DFT results

| Crystal | Symmetry | System | Theory | Average volume per atom [Å³ per atom] | measured |
|---|---|---|---|---|---|
| platinum disulfide (PtS2) | P-3m1 | ε_biax = +2% in the (0001) plane | MACE-MPA-0+D3(BJ) (machine-learned potential) | 18 | unstrained PtS2 (P-3m1): volume = 18.26 Å³/atom (diffraction) |
| Rb2LiV3F12 | R-3m | - | PBE+U | 16 | - |
| Cu2CoSnSe4 | Fmm2 | - | PBEsol | 22 | Cu2CoSnSe4 (I-42m): volume = 22.72 Å³/atom (diffraction) |
| ordered W0.5Mo0.5O3 | P4mm | at 3 GPa | PBE | 14 | - |